InBN2 [R-3m] by HSE06@PBE -> calculated energy band gap 1.27 eV
In4ScAlN6 [P3m1], at 20 GPa by HSE -> calculated energy band gap 2.06 eV
TiMoTe2Se2 [P-6m2] by GGA-PBE -> calculated energy band gap 0.00 eV
InSe, sheet, +2% biaxial strain in its plane by PBE0@PBE -> calculated energy band gap 2.33 eV
wurtzite gallium nitride by GW (G0W0 from LDA) -> calculated energy band gap 2.93 eV; vs observed: band gap = 3.4 eV (bulk)
InScNP [P3m1] by GW (G0W0 from LDA) -> calculated energy band gap 1.75 eV
RhIr3O8 [Cmmm], -1% biaxial strain in the (001) plane by vdW-DF -> calculated energy band gap 0.00 eV
GaAl3N4 [P3m1], +1.6% uniaxial strain along [0001], other dimensions held by GW (G0W0 from PBE) -> calculated energy band gap 4.61 eV; vs observed: GaAl3N4 (alloy, P63mc): band gap = 5.2 eV (film, doped, 295 K, photoluminescence)
α-Sr2VO4 [I4/mmm] by LDA -> calculated energy band gap 0.00 eV; vs observed: Sr2VO4 (I4/mmm): band gap = 0.2 eV (film, optical conductivity)
ZrTi2N3 [Immm], (001) in-plane biaxial strain of -3% by GGA-PBE -> calculated energy band gap 0.00 eV
In3GaSe3S [P3m1] by HSE -> calculated energy band gap 1.24 eV
Ti2CO2 [I-4m2], pressure: 4 GPa by LDA -> calculated energy band gap 0.56 eV
Pb2AsTaO6 [Amm2], lattice parameters set to Pb2SbTaO6 values by r²SCAN -> calculated energy band gap 1.43 eV
LaYLu2O6 [Pm], -2% strain applied along the [100] axis by GGA-PBE -> calculated energy band gap 3.53 eV
CsBa2PI2 [P-6m2], under +1.12% shear between [0001] and [11-20] by GW (G0W0 from PBEsol) -> calculated energy band gap 2.01 eV
half-Heusler LuNiBi by SCAN (remark: doubtful: the gap is so narrow that the bands may be crossed or inverted) -> calculated energy band gap 0.11 eV
InGa2AlO6 [R3], -1% biaxial strain in the (0001) plane by PBE0@PBE -> calculated energy band gap 4.87 eV
GaAl2N3 [P3m1] by GLLB-SC -> calculated energy band gap 4.58 eV; vs observed: GaAl2N3 (alloy, P63mc): band gap = 4.87 eV (film, optical transmittance and reflectance)
CdSnO3 (cadmium metastannate) [C2/m] by mBJ -> calculated energy band gap 2.26 eV; vs observed: CdSnO3 (Pnma): band gap = 3.0 eV (powder)
BiSb [R3m] by PBE+D3+SOC -> calculated energy band gap 0.00 eV
Ti3TaCo12 [R-3m], (0001) in-plane biaxial strain of +1.2% by LDA -> calculated energy band gap 0.00 eV
CdMnTi2O6 [R3], (0001) in-plane biaxial strain of -0.75% by LDA+U -> calculated energy band gap 2.41 eV
YOI (yttrium oxyiodide) [P4/nmm] by r²SCAN -> calculated energy band gap 3.88 eV
Hf2GeO6 [Immm] by HSE -> calculated energy band gap 2.27 eV
InF3 (indium fluoride) [R-3c], pressure: 4 GPa by PBE0@PBE -> calculated energy band gap 7.26 eV; vs observed: InF3 (R-3c) at ambient pressure: band gap = 8.2 eV
ordered Hg3P0.5As1.5 [R-3m] by HSE03 -> calculated energy band gap 0.00 eV
SnGe2SiO8 [P3] by GGA-PBEsol -> calculated energy band gap 2.87 eV
ordered W0.5Mo0.5O3 [P21] by GGA-PBEsol -> calculated energy band gap 1.26 eV
MoSnS2Te2, nanosheet, lattice parameters set to MoReS2Te2 values by GGA-PBEsol -> calculated energy band gap 0.00 eV
ordered Si0.5Sn0.5 [Imm2] by RPBE -> calculated energy band gap 0.00 eV
MgCd2O3 [P-3m1], (0001) in-plane biaxial strain of +2% by GW (G0W0 from PBE) -> calculated energy band gap 1.41 eV
ordered Sn0.5Si0.5O2 [I41/amd] by HSE06@PBE -> calculated energy band gap 4.16 eV